{"formula": "hexagonal tungsten mononitride", "sg": "P6̄m2", "case": "(112̄0) surface plane, film 14.3 angstroms in thickness", "xc": "SevenNet-l3i5 (machine-learned potential)", "surface energy [J/m2]": 1.62}
{"formula": "zinc-blende GaP", "sg": "F-43m", "case": "(110) surface, 5.8 Å film", "experiment": "bulk GaP (F-43m): smallest direct gap 2.8 eV", "xc": "GLLB-SC", "calculated smallest direct gap [eV]": 1.788}
{"formula": "HfTe2", "sg": "P-3m1", "case": "sheet, 3 layers", "xc": "GGA-PBEsol", "work function [eV]": 4.87}
{"formula": "tetragonal strontium disilicide", "case": "(110) surface plane, film 4.7 angstroms in thickness", "xc": "GGA-PBEsol", "work function [eV]": 2.98}
{"formula": "WRu₃", "sg": "P6₃/mmc", "case": "(0001) surface plane, film 6.5 angstroms in thickness", "xc": "GGA-PBEsol", "density of states within about 0.2 eV of the Fermi level [states/eV per atom]": 1.089}
{"formula": "ordered Sn₀.₅Si₀.₅O₂", "sg": "P2₁", "case": "Ga_Sn, on 1 of 4 sublattice sites", "xc": "vdW-DF-cx", "net spin moment of the cell [μB]": 1, "largest spin moment on one atom [μB]": 0.468}
{"formula": "TiNb₂TaC₄", "sg": "P2/m", "case": "V_Ta×, periodic cell with 32 atoms", "xc": "GGA-PBE", "density of states within about 0.4 eV of the Fermi level [states/eV per atom]": 0.293}
{"formula": "rutile germanium oxide", "sg": "P4₂/mnm", "case": "In_Ge, on 1 of 8 sublattice sites", "xc": "PET-MAD-S 1.6 (machine-learned potential)", "substitution energy [eV]": 2.75}
{"formula": "WReO₆", "sg": "Pmma", "xc": "GGA-PBEsol", "density of states within about 0.4 eV of the Fermi level [states/eV per atom]": 0.133}
{"formula": "Fe₂CoAl", "sg": "P4/mmm", "case": "(110) surface plane, film 5.8 angstroms in thickness", "xc": "GGA-PBEsol", "mean distance to the nearest neighbour [Å]": 2.393, "distance between the film's outermost nuclei [Å]": 4.161, "shortest distance between two atoms [Å]": 2.347}
{"formula": "La3Sn7", "sg": "Cmmm", "experiment": "a = 4.578, b = 26.284, c = 4.68 Å (polycrystal, powder X-ray diffraction, on the paper's own axes)", "xc": "GGA-PBE", "lattice constant a [Å]": 4.634, "lattice constant b [Å]": 26.33, "lattice constant c [Å]": 4.730}
{"formula": "Ga2NAs", "sg": "R3m", "case": "(11-20) surface, 5.4 Å film", "xc": "GGA-PBEsol", "calculated smallest direct gap [eV]": 0.525}
{"formula": "HfSnS₂Se₂", "case": "2D sheet", "xc": "GGA-PBE", "lattice constant a [Å]": 3.720, "lattice constant b [Å]": 6.610, "mean distance to the nearest neighbour [Å]": 2.586, "height between the outermost atoms [Å]": 3.085, "mean distance from S to its 3 nearest neighbours [Å]": 2.602}
{"formula": "ordered CdS₀.₇₅Se₀.₂₅", "sg": "P3m1", "xc": "HSE03", "calculated widest gap near the Fermi level [eV]": 1.507, "calculated gap between filled and empty levels [eV]": 1.507}
{"formula": "GaAl4PAs4", "sg": "R3m", "case": "(11-20) surface, 6.0 Å film", "xc": "PBEsol0", "calculated band gap [eV]": 1.59}
{"formula": "PbSi₅C₆", "sg": "P31m", "case": "(101̄0) surface plane, film 9.6 angstroms in thickness", "xc": "GGA-PBEsol", "electron affinity [eV]": 4.49}
{"formula": "Hg3Te2Br2", "sg": "I213", "case": "Sb substituting for Te, 1 in 8", "xc": "GGA-PBE", "calculated gap between filled and empty levels [eV]": 0.179}
{"formula": "CuAu-type In₀.₅Ga₀.₅P", "xc": "GGA-PBEsol", "density [g/cm³]": 4.529, "mean distance to the nearest neighbour [Å]": 2.416, "mean distance from In to its 4 nearest neighbours [Å]": 2.520, "mean distance from Ga to its 4 nearest neighbours [Å]": 2.381}
{"formula": "α-potassium hydrogen fluoride", "case": "(100) surface plane, film 8.4 angstroms in thickness", "xc": "GGA-PBEsol", "electron affinity [eV]": 1.42}
{"formula": "ScInSi₂O₇", "sg": "C2", "case": "Scᵢ×, periodic cell with 33 atoms", "xc": "GGA-PBEsol", "calculated widest gap near the Fermi level [eV]": 2.077, "calculated gap between filled and empty levels [eV]": 0.445}
{"formula": "CSi3", "sg": "R3m", "case": "(11-20) surface, 3.4 Å film", "xc": "GGA-PBEsol", "electron affinity [eV]": 4.37}
{"formula": "GeSb2Se2Te2", "case": "neutral Ge vacancy in a sheet, 28-atom cell, from the pure elements", "xc": "GGA-PBE", "remark": "doubtful: it includes the strain energy of another functional's geometry", "formation energy [eV]": 0.88}
{"formula": "BiSbSeTe₂", "sg": "R3m", "xc": "PBE+D3", "remark": "doubtful: the gap is so narrow that the bands may be inverted", "hole mass (harmonic mean over directions) [m_e]": 0.077}
{"formula": "ZnI₂ (zinc diiodide)", "case": "Se_I in a sheet, on 1 of 24 sublattice sites", "xc": "r²SCAN", "electron affinity [eV]": 5.34}
{"formula": "Zr2SnGeO8", "sg": "P2/m", "xc": "GGA-PBEsol", "hole mass (harmonic mean over directions) [m_e]": 1.781, "energy of mixing from Sn3GeO8 and Zr3GeO8 in the P2/m structure [meV/atom]": 8.580}
{"formula": "AgCoO₂ (silver cobaltite)", "sg": "R3̄m", "case": "(112̄0) surface plane, film 8.5 angstroms in thickness", "xc": "GGA-PBE", "remark": "doubtful: it includes the strain energy of another functional's geometry", "surface energy [J/m2]": 1.26}
{"formula": "PdNi", "sg": "Pmmn", "case": "(001) surface plane, film 16.2 angstroms in thickness", "xc": "vdW-DF-cx", "magnetic moment [μB/atom]": 0.54}
{"formula": "PdPtGe₂", "sg": "Pmn2₁", "case": "(100) surface plane, film 3.6 angstroms in thickness", "xc": "PET-OMAD-S (machine-learned potential)", "surface energy [J/m2]": 1.05}
{"formula": "CdAlGaS₄", "sg": "C2", "xc": "GGA-PBEsol", "calculated band gap [eV]": 2.41}
{"formula": "ordered Hf₀.₅Zr₀.₅Se₂", "sg": "R3̄m", "case": "(112̄0) surface plane, film 7.4 angstroms in thickness", "xc": "GGA-PBEsol", "surface energy [J/m2]": 0.45}
{"formula": "vacancy-ordered double perovskite rubidium hexachlorotitanate(IV)", "case": "(111) surface plane, film 11.8 angstroms in thickness", "xc": "SCAN", "ionization potential [eV]": 7.09}
{"formula": "BaCdSbF", "sg": "P4/nmm", "xc": "GGA-PBEsol", "calculated smallest direct gap [eV]": 0.247}